Computed values

[HSE06] InPtAl5 in #123 (remark: doubtful: the k-mesh, or the interpolation on it, may be too coarse): average DOS within approximately ±0.2 eV of the Fermi level = 0.332 states/eV per atom
[PBEsol+U] TiO2-II, +1.2% uniaxial strain along [010]: strain energy = 0.947 meV per atom, uniaxial normal stress (compression negative) = 2.610 GPa
[r2SCAN] Mg5CdS6 in #8: cell volume per atom = 23.1 Å3/atom
[r2SCAN] LaInTe2 in Amm2: cell volume per atom = 31.6 Å3/atom
[Stillinger-Weber (force field)] HgTe in #216, +2.4% biaxial strain in the (001) plane (remark: without LO-TO splitting): highest optical phonon frequency at Γ = 168 1/cm [experimental value: HgTe (zinc blende, F-43m): highest zone-centre phonon 116 cm⁻¹ (film, 1.5 K, resonant Raman scattering)]
[HSE06] LiCdAlTe3 in #8: calculated VBM–CBM gap = 2.18 eV
[LDA] Nb3Mo3Ge2Si in #189: cell volume per atom = 15.3 Å3/atom
[PBEsol+DMFT] W2CrSi2C5 in #156, on the lattice of W2HfSi2C5: maximum long-time d-shell magnetic moment in the paramagnetic phase = 1.487 μ_B, highest instantaneous on-site magnetic moment of the d electrons = 2.354 μ_B, ratio of the quasiparticle effective mass to the band mass = 2.364
[rev-vdW-DF2] MgRuCuSn in F-43m: cell volume per atom = 15.8 Å3/atom
[PBEsol] TaAg2Cu3 in #99, at 8 GPa (remark: without LO-TO splitting): highest optical phonon frequency at Γ = 252 1/cm
[r2SCAN] IrPt2 in #139: phonon-limited in-plane resistivity ρ_ab at room temperature = 13.84 uOhm cm, phonon-induced electrical resistivity in the c direction at room temperature = 14.23 uOhm cm, electron-phonon interaction constant lambda = 0.728, electronic mean free path at room temperature = 3.434 nm
[PBEsol] antifluorite Rb2Se: lowest zone-centre optic mode frequency (negative when imaginary) = 77.76 1/cm, direction-averaged lattice contribution to the thermal conductivity at room temperature = 1.960 W/m-K, Tr(κ_L)/3 at room temperature with zero isotopic mass variance = 1.971 W/m-K